* KP2N3F2 (space group Pmn21, orthorhombic), gap: G0W0: the Bethe-Salpeter equation (on r²SCAN's bands, from G0W0's gap) calculated E_opt (lowest bright exciton, QP gap from G0W0) 6.91 eV
* 1T-rhodium ditelluride: r²SCAN+rVV10 cell volume per atom 24.1 A^3/atom; vs measured: RhTe2 (Pa-3): volume 22.27 Å³/atom (diffraction)
* Cs2AuSn2 (space group Cmcm, orthorhombic): r2SCAN E_form -0.18 eV atom⁻¹
* NbO2F (niobium dioxyfluoride) (space group P-6m2, hexagonal): r²SCAN+rVV10 E_form -3.05 eV atom⁻¹
* AgBe3AlS5 (space group P31m, trigonal): r2SCAN r2SCAN electronic dielectric constant 5.75
* Lu2InGa3O9 (space group P63cm): r2SCAN m_h* along the heaviest direction 5.56 m0, splitting between the top two valence bands at the VBM 0.09 eV, minimum energy separation to the next conduction band for states near the CBM 1.43 eV, smallest energy separation to the next band among states near the valence band maximum 0.00 eV, splitting between the spin-up and spin-down conduction band minima 0.00 eV, splitting between the spin-up and spin-down valence band maxima 0.00 eV
* BaMg4Hg5 (space group P4/mmm, tetragonal): r²SCAN+rVV10 E_form -0.31 eV atom⁻¹
* CaPd2Al2 (space group P4/nmm, tetragonal): PBEsol ρ_calc 5.49 g/cm³, D(E_F) 0.54 per eV per atom
* TaS2 (tantalum disulfide) (space group C2/m, monoclinic): r2SCAN localized surface plasmon resonance quality factor −ε_1/ε_2 at 1550 nm 0.12, reflectivity R(λ = 1550 nm) 60 %, reflectivity difference ΔR between polarisations at λ = 1550 nm 47 points, ratio of the two largest principal plasma energies (smaller/larger) 0.51
* Th3Ge2 (space group P4/mbm, tetragonal): r2SCAN ρ_calc 10.50 g/cm³, ΔE vs. competing phases -4 meV/atom, E_coh 5.87 eV atom⁻¹, D(E_F) 0.83 per eV per atom; vs measured: density 10.48 g/cm³ (tetragonal)
* NaBeN (space group P4/nmm, tetragonal): r²SCAN+rVV10 net magnetic moment μ 0.00 μB per atom
* NaYS2 (sodium yttrium sulfide) (space group R-3m, rhombohedral): HSE06 calculated smallest direct band-gap energy E_g,dir 4.18 eV
* LaBi3O4Cl4 (space group Amm2, orthorhombic): HSE06 (remark: without LO-TO splitting) highest phonon wavenumber at q = 0 (without LO–TO splitting) 507 cm⁻¹
* InTiNbN4 (space group Ima2, orthorhombic): r2SCAN high-frequency relative permittivity 9.58, lowest zone-centre optical mode frequency 48 cm⁻¹, wavenumber of the highest vibrational mode at the Brillouin zone center with TO–LO splitting 858 cm⁻¹, mean wavenumber of the polar vibrational modes 282 cm⁻¹
* LiBiS2 (space group I41/amd, tetragonal): r²SCAN+rVV10 cell volume per atom 21.3 A^3/atom
* HgPbP2 (space group I-42d): r2SCAN net magnetic moment μ 0.00 μB per atom